First-principles data

With r²SCAN+rVV10, corrected for spin-orbit coupling, we obtain for cubic vacancy-ordered double perovskite Rb₂TeI₆ a formation enthalpy of -0.86 eV per atom.
Calculations on columbite Nb₂CoO₆ with hybrid DFT (HSE06) yield a formation enthalpy of -2.51 eV per atom.
As measured, FeI2 (P-3m1) has a formation enthalpy of -113 kJ/mol (298 K). With DFT-PBEsol, we obtain for FeI2 (P-3m1) a formation enthalpy of -0.03 eV per atom.
Measurements on ThN (Fm-3m) find a formation enthalpy of -391.2 kJ/mol (298.15 K, National Bureau of Standards selected value). Calculations on rock-salt ThN (#225) with B3LYP yield a formation enthalpy of -1.62 eV per atom.